DFT results

ScPdSi in Pnma by DFT (PBEsol) => ΔH$_f$ -1.04 eV atom⁻¹
LaTaO4 in I41/a, (001) surface, 11.5 Å film by vdW-DF2 => ionization potential (IP) 7.29 eV
MgHgZnTe$_3$ in Cm, (010) surface plane, film thickness 8.9 Å by PBEsol+D3 => ionization potential (IP) 5.34 eV
In$_3$PAs$_2$ in P$\bar{3}$m1, (10$\bar{1}$0) surface plane, film thickness 10.2 Å by r2SCAN meta-GGA (remark: doubtful) => electronic DOS in a window of about ±0.2 eV centered on the Fermi energy 0.480 states/eV per atom
SrSnO$_3$ (strontium stannate) in Imma, P$_\text{O}$ center (4-fold site), dopant: P, 4.17% by DFT (PBEsol) => net spin magnetisation per cell 1 μB, largest atomic spin magnetic moment 0.426 μB
B20 FeGe in P213 by HSE06 hybrid DFT => net magnetic moment μ 1.15 μ_B/atom [lab value: saturation moment per atom 0.5 μB (B20, bulk, field-saturated helimagnet)]
AgAl$_8$ in I4/mmm, (101) surface plane, film thickness 10.9 Å by HSE06 hybrid DFT (remark: doubtful: it includes the strain energy of another functional's geometry) => surface energy per unit area 1.04 J m⁻²
ZrSe$_2$ (zirconium diselenide) in R$\bar{3}$m, atomically thin sheet, 2-layer-thick film by DFT-LDA => calculated minimum vertical band gap 1.022 eV [lab value: bulk ZrSe2 (P-3m1): smallest direct gap 1.61 eV]
HfZrW$_2$C$_4$ in C2/m, (010) surface plane, film thickness 7.9 Å by HSE12s => electronic DOS in a window of about ±0.2 eV centered on the Fermi energy 0.322 states/eV per atom
Ti$_2$Sn in Cmcm, (001) surface plane, film thickness 6.6 Å by BEEF-vdW => electronic DOS in a window of about ±0.2 eV centered on the Fermi energy 1.841 states/eV per atom
TiO2-II in Pbcn, Pt substituting for Ti, 1 in 8 by DFT (PBEsol) => calculated largest spacing between adjacent energy levels near the Fermi level 1.501 eV, calculated HOMO-LUMO gap 1.501 eV [lab value: TiO2 (Pbcn): band gap 3.18 eV (powder, nanostructure, valence-loss EELS and UV-VIS diffuse reflectance)]
Ir2In3 in P-3m1 by MACE-MPA-0 (machine-learned potential) => C44 48.01 GPa, ν$_{VRH}$ 0.325, v$_L$ (polycrystal) 3.879 km s⁻¹, S-wave velocity of the polycrystalline material 1.977 km s⁻¹, Debye temperature (elastic) 242.8 K
Ba$_2$In$_2$O$_5$ (barium indate) in C2/m, Ga$_\text{In}$ center, substituted fraction x = 1/8 by HSE06 hybrid DFT => lattice constant a 11.74 angstrom, b-axis lattice constant 4.287 angstrom, cell length c 6.345 angstrom, average nearest-neighbor distance at the 5-coordinate dopant site 1.988 angstrom, lattice volume change on a per-atom basis -1.636 %
Zr5Fe4Co in P4/mmm, (101) surface, 9.2 Å film by DFT (PBEsol) => electronic DOS in a window of about ±0.2 eV centered on the Fermi energy 0.976 states/eV per atom, near-E$_F$ spin polarization -3.91 %, largest atomic spin magnetic moment 2.315 μB
Ag2CuSn in P4/mmm, neutral Cu-on-Sn antisite, 32-atom cell, from the pure elements by DFT (PBEsol) (remark: doubtful) => defect formation energy 0.37 eV
Li4Ag3 in I4/mmm by WC => electronic DOS in a window of about ±0.4 eV centered on the Fermi energy 0.314 states/eV per atom
SnSe5 in C2/m, sheet, 4 layers by TASK => ionization potential (IP) 5.87 eV
PtAu$_{15}$ in P$\bar{6}$m2, Zn$_\text{Au}$ center (site 2 of 5), dopant: Zn, 6.67% by HSEsol => electronic DOS in a window of about ±0.4 eV centered on the Fermi energy 0.248 states/eV per atom
Cs$_2$NaFeH$_6$ in P$\bar{3}$m1, (11$\bar{2}$0) surface plane, film thickness 9.2 Å by DFT (PBEsol) => conduction band minimum below the vacuum level 2.31 eV
Hf$_3$ZrC$_2$S$_2$ in P3m1, Sn$_\text{Zr}$ center, substituted fraction x = 1/4 by r2SCAN meta-GGA => lattice constant a 3.392 angstrom, cell length c 12.23 angstrom, average nearest-neighbor distance at the 3-coordinate dopant site 2.374 angstrom, lattice volume change on a per-atom basis 1.836 %
SmRh$_2$Ge$_2$ in I4/mmm, (100) surface plane, film thickness 4.1 Å by HISS => net magnetic moment μ 1.19 μ_B/atom
theta-MnN in I4/mmm, Co substituting for Mn, 1 in 16 by r2SCAN meta-GGA => substitution energy 1.56 eV
ScTi2PtN in I4/mcm, neutral Pt vacancy, 30-atom cell, from the pure elements by r2SCAN meta-GGA => defect formation energy 4.53 eV
Hf$_2$IrSi$_2$, (100)-oriented film, thickness: approx. 8 Å, indexing: ordered cell, substitution: Co for outermost Ir by vdW-DF2 => net magnetic moment μ 0.00 μ_B/atom